Calculated properties

Q: What does mTASK give for H substituting for O (5-fold site) in CaGeO3 perovskite [Pnma] (4.17% H)?
A: The computed maximum gap around the Fermi energy is 3.551 eV and the computed highest occupied to lowest unoccupied eigenvalue gap is 0.000 eV.

Task: estimate the r2SCAN result for the neutral F interstitial in B4P3Sb [Amm2] (64-site supercell).
Answer: computed maximum gap around the Fermi energy 0.302 eV and computed highest occupied to lowest unoccupied eigenvalue gap 0.000 eV

Task: estimate the HSE06 result for the neutral Li interstitial in In3Al2NP4 [Cm] (30-site supercell).
Answer: computed maximum gap around the Fermi energy 1.138 eV and computed highest occupied to lowest unoccupied eigenvalue gap 0.000 eV

Q: What does HSE06 give for a neutral S antisite on the Se site (site 1 of 4) in Cd6SSe4Te [Cm] (36-site supercell)?
A: The computed maximum gap around the Fermi energy is 1.298 eV and the computed highest occupied to lowest unoccupied eigenvalue gap is 1.298 eV.

Q: What does PBEsol give for a Ca-on-Sc substitution in scandium aluminate perovskite (1-in-8 replacement)?
A: The computed maximum gap around the Fermi energy is 4.580 eV and the computed highest occupied to lowest unoccupied eigenvalue gap is 0.000 eV.

Task: estimate the evGW0@r²SCAN result for a neutral S vacancy defect (next to 1 Hg and 3 Zn) in ordered Hg0.5Zn0.5S [R3m] (28-site supercell).
Answer: computed maximum gap around the Fermi energy 1.745 eV and computed highest occupied to lowest unoccupied eigenvalue gap 1.745 eV

Task: estimate the PBEsol0 result for chalcopyrite copper aluminum diselenide.
Answer: computed maximum gap around the Fermi energy 2.854 eV and computed highest occupied to lowest unoccupied eigenvalue gap 2.854 eV
Experimentally, it has a band gap of 2.74 eV (single crystal, 77 K, photoreflectance A exciton).

Task: estimate the HSE06 result for LiNbO3-type ZnPbO3 [R3c].
Answer: computed maximum gap around the Fermi energy 1.118 eV and computed highest occupied to lowest unoccupied eigenvalue gap 1.118 eV

Task: estimate the HSE06 result for MgZn4S4Te [R3m].
Answer: computed maximum gap around the Fermi energy 1.325 eV and computed highest occupied to lowest unoccupied eigenvalue gap 1.325 eV

Q: What does LDA give for a neutral As self-interstitial in ordered K1.5Na0.5CuAs [Pm] (32-site supercell) (remark: doubtful: the moment doesn't fit the electron count, so bands are partly filled on this k-mesh)?
A: The computed maximum gap around the Fermi energy is 0.537 eV and the computed highest occupied to lowest unoccupied eigenvalue gap is 0.000 eV.

Q: What does r²SCAN50 give for the neutral Li interstitial in MgLu2TiO6 [P21/c] (40-site supercell) (remark: doubtful)?
A: The computed maximum gap around the Fermi energy is 5.076 eV.

Task: estimate the optB88-vdW result for Li3BrI2 [Imm2].
Answer: computed maximum gap around the Fermi energy 4.406 eV and computed highest occupied to lowest unoccupied eigenvalue gap 4.406 eV

Q: What does CAM-B3LYP give for a C-on-Ge substitution (site 3 of 3) in triclinic CaGe2O5 (1-in-8 replacement)?
A: The computed maximum gap around the Fermi energy is 7.858 eV and the computed highest occupied to lowest unoccupied eigenvalue gap is 7.858 eV.

Q: What does r²SCAN+rVV10 give for a neutral Zn vacancy defect (site 5 of 5) in BeCd2Zn5Te8 [R3m] (48-site supercell) (remark: doubtful)?
A: The computed maximum gap around the Fermi energy is 1.256 eV.

Q: What does LC-ωPBE give for As substituting for S (site 1 of 3) in Cu2ZnSiS4 [Pmn21] (1 in 16) (remark: doubtful)?
A: The computed maximum gap around the Fermi energy is 5.378 eV.
Experiment gives undoped Cu2ZnSiS4 (orthorhombic wurtz-stannite, Pmn21) an optical gap of 3.25 eV (optical band edge).

Task: estimate the LDA result for K2SnSe3 [P-1].
Answer: computed maximum gap around the Fermi energy 1.549 eV and computed highest occupied to lowest unoccupied eigenvalue gap 1.549 eV

Task: estimate the r2SCAN result for Cd substituting for Mg in MgIn2Po4 [I-4] (1 in 5).
Answer: computed maximum gap around the Fermi energy 0.682 eV and computed highest occupied to lowest unoccupied eigenvalue gap 0.682 eV

Task: estimate the RS-DDH result for a B-on-Ge substitution (site 1 of 2) in ordered Zr0.5Ti0.5GeO4 [Cmm2] (1-in-4 replacement) (remark: doubtful: the moment doesn't fit the electron count, so bands are partly filled on this k-mesh).
Answer: computed maximum gap around the Fermi energy 3.412 eV, computed highest occupied to lowest unoccupied eigenvalue gap 0.000 eV, total spin magnetic moment of the cell 0.750 μ_B and largest local magnetic moment (spin contribution) 0.228 μ_B

Q: What does rev-vdW-DF2 give for Bi2InSe4Cl [C2/m] (remark: doubtful: the k-points may have missed a band edge, or a crossing of bands)?
A: The computed maximum gap around the Fermi energy is 1.136 eV and the computed highest occupied to lowest unoccupied eigenvalue gap is 1.136 eV.

Q: What does HSE06 give for a N-on-C substitution (site 4 of 8) in TiSi7C8 [P3m1] (doped with 12.5% nitrogen)?
A: The computed maximum gap around the Fermi energy is 0.572 eV and the computed highest occupied to lowest unoccupied eigenvalue gap is 0.000 eV.

Q: What does MS-PBEl give for AgIn3P2Se2 [P-4m2]?
A: The computed maximum gap around the Fermi energy is 0.305 eV and the computed highest occupied to lowest unoccupied eigenvalue gap is 0.305 eV.

Q: What does r2SCAN give for a Cd-on-Hg substitution in silver mercury iodide [P-42m] (doped with 25% cadmium)?
A: The computed maximum gap around the Fermi energy is 1.563 eV and the computed highest occupied to lowest unoccupied eigenvalue gap is 1.563 eV.
Experiment gives Ag2HgI4 (I-4) a band gap of 2.45 eV (nanostructure, diffuse reflectance).

Q: What does PBEsol give for a neutral Cd vacancy defect (site 1 of 2) in Cd2Zn5Te7 [R3m] (42-site supercell)?
A: The computed maximum gap around the Fermi energy is 0.644 eV and the computed highest occupied to lowest unoccupied eigenvalue gap is 0.000 eV.

Task: estimate the PBEsol result for a neutral Ga vacancy defect (site 3 of 4) in ordered GaP0.5As0.5 [Pmc21] (32-site supercell).
Answer: computed maximum gap around the Fermi energy 0.774 eV and computed highest occupied to lowest unoccupied eigenvalue gap 0.000 eV
In the lab, undoped GaP0.5As0.5 (alloy, F-43m) shows a band gap of 2.0 eV (300 K).